Cd₇S₂Se₂Te₃ (space group R3m), lattice fixed to that of Hg₇S₂Se₂Te₃ | HSE06 | computed bandgap energy 0.9 eV
Ni₅Ag₄ (space group I4/mmm) | EAM (force field) | elastic tensor component C44 53.90 GPa | Voigt-Reuss-Hill Poisson ratio ν_VRH 0.379 | polycrystalline longitudinal elastic wave velocity v_l 4.133 km s⁻¹ | S-wave velocity of the polycrystalline material 1.827 km s⁻¹ | Θ_D (elastic) 253.5 K
cubic CaSiO₃ perovskite (space group Pm-3m), under biaxial strain of -1.5% in the (001) plane | HSE06 | cell volume per atom 9 Å3/atom [experiment: unstrained CaSiO3 (P-1): volume = 13.26 Å³/atom (diffraction)]
CdAl₂O₄ (space group P-42m) | rSCAN | cell volume per atom 13 Å3/atom